Computed values

PBEsol predicts that orthorhombic CoNi4Si10 (space group #71) has a ΔEf of -0.50 eV/atom.
PBE+D3 predicts that Ga3In2Sb5 (space group Imm2) (remark: doubtful: it includes the strain energy of another functional's geometry) has a ΔEf of -0.14 eV/atom.
r2SCAN+rVV10 predicts that trigonal Ge2S3Se (space group #156) has an average DOS within approximately ±0.2 eV of the Fermi level of 0.102 states/eV per atom.
r2SCAN predicts that antiperovskite Sc3InN (space group Pm-3m) has an average DOS within approximately ±0.2 eV of the Fermi level of 0.475 states/eV per atom.
PBE0@PBE gives Cd6S3Se2Te (space group P31m) (+3% uniaxial strain along [1-100]) a calculated energy band gap of 1.94 eV.
PBEsol gives tetragonal La2ScFeO6 (space group #123) a magnetic moment per atom of 0.23 μ_B/atom.
PBE predicts that cubic Fe (space group #229) ((001) in-plane biaxial strain of +0.8%) has a calculated energy band gap of 0.00 eV. When unstrained Fe (Im-3m) is measured, the band gap is 0 eV (a metal, no gap).
PBEsol gives tetragonal Cu2ZnHfS4 (space group #82) (+2% uniaxial deformation along [110], cell otherwise fixed) a calculated energy band gap of 1.27 eV.